Simulation summary

| Formula | Symmetry | Case | Method | Computed band gap [eV] | experimental value |
|---|---|---|---|---|---|
| WPd$_4$ intermetallic | I4/m | - | DFT (r2SCAN) | 0.0 | - |
| Cu2ZnGeS4 | Ama2 | -1% biaxial strain in the (001) plane | hybrid DFT (HSE06) | 1.7 | unstrained Cu2ZnGeS4 (orthorhombic, Pmn21): band gap = 2.1 eV |
| ordered PbSn$_{0.5}$Si$_{0.5}$Sb$_2$ | I-4 | at p = 1.5 GPa | optB88-vdW | 0.0 | - |
| C$_6$H$_5$FN$_2$ | P-1 | - | DD-RSH-CAM | 6.3 | - |
| ordered WTe$_{1.25}$S$_{0.75}$ | Cm | - | hybrid DFT (HSE06) | 1.2 | - |
| ordered Cs$_{0.75}$Na$_{0.25}$NbO$_3$ | Im-3m | - | r2SCAN+rVV10 | 1.8 | - |
| Fe6BSi2 | P-62m | +3% biaxial strain in the (0001) plane | hybrid DFT (HSE06) | 0.0 | - |
| Au5Sn4Bi | P3m1 | - | vdW-DF-C09 | 0.0 | - |
| palladium indium fluoride PdIn$_2$F$_5$ | P4/mmm | - | LAK | 0.0 | - |
| TeO$_2$ | P-42$_1$m | - | mTASK | 4.0 | TeO2 (amorphous): optical gap = 3.37 eV |
| open-framework Si (Si24) | Cmcm | -0.8% uniaxial strain along [001] | r2SCANh | 1.1 | unstrained Si (Si24, orthorhombic, Cmcm): band gap = 1.3 eV (direct, approximate value) |
| ZnO2 | P42/mnm | - | hybrid DFT (HSE06) | 0.0 | ZnO2 (Pa-3): band gap = 4.5 eV (nanostructure, optical measurement) |